First-principles data

Compound & Symmetry & System & observed & Functional & Cell volume per atom [Å3/atom] \\
\hline
cubic ordered Al$_{0.5}$Ga$_{0.5}$ & Pm$\bar{3}$m & - & - & GGA-PBEsol & 17.1 \\
orthorhombic Mn$_{3}$Al$_{5}$ & Cmmm & - & - & PET-OMat-S (machine-learned potential) & 13.8 \\
orthorhombic Li$_{2}$SiTe$_{3}$ & Imm2 & - & - & TM & 28.5 \\
RbTiBr3 & P63/mmc & -0.8% biaxial strain in the (11-20) plane & - & GGA-PBEsol & 28.3 \\
trigonal Sn$_{4}$CGe$_{3}$ & P3m1 & - & - & HISS & 24.8 \\
orthorhombic Sc$_{2}$S$_{2}$Te & Immm & - & - & SevenNet-l3i5 (machine-learned potential) & 25.4 \\
tetragonal CsNaOsO$_{4}$ & I$\bar{4}$ & uniaxial strain ε = -1% along [001] & - & r²SCAN & 23.3 \\
ScAgHfS4 & Imma & -1% uniaxial strain along [010] & - & PET-OMAD-S (machine-learned potential) & 21.0 \\
tetragonal ordered Sr$_{2}$Zn$_{0.5}$Cd$_{0.5}$Ge$_{2}$OS$_{6}$ & P$\bar{4}$ & - & - & HSE12s & 23.7 \\
hexagonal La$_{2}$Pt$_{8}$NiPd & P$\bar{6}$m2 & - & - & MACE-MPA-0 (machine-learned potential) & 18.7 \\
CoNiAl2 & P4/mmm & - & - & MS0 & 11.5 \\
monoclinic Ta$_{2}$Se$_{3}$ & P2$_{1}$/m & (001) in-plane biaxial strain of -1.5% & - & r²SCAN & 19.9 \\
omega-titanium & - & - & Ti (P63/mmc): volume 17.66 Å³/atom (diffraction) & SCAN & 16.9 \\
tetragonal Ge$_{9}$C & I$\bar{4}$ & - & - & r²SCAN & 20.2 \\
trigonal Ti$_{3}$TaAl$_{2}$N$_{2}$ & P3m1 & - & - & PET-OMat-S (machine-learned potential) & 13.5 \\
cubic Cu$_{6}$NAsBi$_{2}$ & Fm$\bar{3}$m & - & - & MACE-MPA-0 (machine-learned potential) & 16.7 \\
tetragonal Hf$_{2}$ReRh & P4/mmm & - & - & r2SCAN-L & 17.4 \\
In4NSb3 & R3m & at 3 GPa & - & MACE-MPA-0 (machine-learned potential) & 28.8 \\
LuWO4 & I41/a & - & - & GGA-PBEsol & 11.8 \\
MgLaNi2Ga2 & P-3m1 & +2.4% biaxial strain in the (0001) plane & - & GGA-PBEsol & 18.1 \\
rhombohedral Y$_{6}$MoO$_{12}$ & R$\bar{3}$ & - & - & MACE-MPA-0+D3(BJ) (machine-learned potential) & 13.7 \\
trigonal AlMoN$_{2}$ & P$\bar{3}$m1 & - & - & r²SCAN & 9.2 \\
tetragonal CaAg$_{2}$Si$_{2}$ & I4/mmm & (100) in-plane biaxial strain of -1.2% & - & SevenNet-0 (machine-learned potential) & 19.3 \\
LaAuSnS3 & Cmcm & - & - & GGA-PBEsol & 25.2 \\
monoclinic Pd$_{4}$Te$_{3}$SeI$_{8}$ & Cm & - & - & rev-vdW-DF2 & 30.1 \\
trigonal LiRhSe$_{2}$ & P$\bar{3}$m1 & external pressure of 4 GPa & - & GGA-PBEsol & 16.5 \\
TaNb6WC4 & P3m1 & at 8 GPa & - & GGA-PBEsol & 13.2 \\
tetragonal VAu & P4/mmm & - & - & r²SCAN & 15.2 \\
NbCo4Al3 & I4/mmm & - & - & r2SCAN+rVV10 & 12.2 \\
Fe7Pt & Cmmm & +2% biaxial strain in the (010) plane & - & PET-OMat-S (machine-learned potential) & 12.6 \\
rhombohedral ZnGeO$_{3}$ (zinc metagermanate) & R$\bar{3}$ & - & - & rigid-ion Morse (force field) & 9.8 \\
orthorhombic Sr$_{4}$Zr$_{4}$O$_{11}$ & Amm2 & - & - & MACE-MPA-0 (machine-learned potential) & 15.2 \\